DFT results

Measurements on Cu2ZnGeSe2S2 (alloy, I-4) find a band gap of 1.69 eV (film, external quantum efficiency edge).
Q: What does r2SCANh give for Cu2ZnGeSe2S2 (Pmn21)?
A: The calculated minimum direct energy gap is 1.36 eV, the calculated E_g (with SOC) is 1.35 eV, the density is 5.03 g/cc and the energy relative to competing phases is 0 meV/atom.

Q: What does r2SCAN give for monoclinic Sr2Pb3O8 (C2/m)?
A: The calculated minimum direct energy gap is 1.86 eV.

Task: estimate the HSE06 result for tetragonal ordered Mg0.2Zn0.8Te (I-4m2).
Answer: calculated minimum direct energy gap 2.42 eV

Task: estimate the HSEsol result for tetragonal AgMg2AlTe4 (I-42m).
Answer: calculated minimum direct energy gap 2.63 eV, calculated E_g (with SOC) 2.39 eV, density 4.58 g/cc and energy relative to competing phases 5 meV/atom

Q: What does HSE06+D3 give for trigonal CaSb4Te7 (P-3m1)?
A: The calculated minimum direct energy gap is 0.45 eV, the density is 6.43 g/cc and the energy relative to competing phases is 28 meV/atom.

Q: What does HSE06 give for orthorhombic CdAsP (Pna21)?
A: The calculated minimum direct energy gap is 1.90 eV, the calculated E_g (with SOC) is 1.84 eV, the density is 4.76 g/cc and the energy relative to competing phases is 24 meV/atom.

Task: estimate the HSE06 result for triclinic BiTiNbO6 (P1).
Answer: calculated minimum direct energy gap 3.77 eV and calculated E_g (with SOC) 3.40 eV

Task: estimate the HSE06 result for MgInCrS4 (Imma).
Answer: calculated minimum direct energy gap 2.68 eV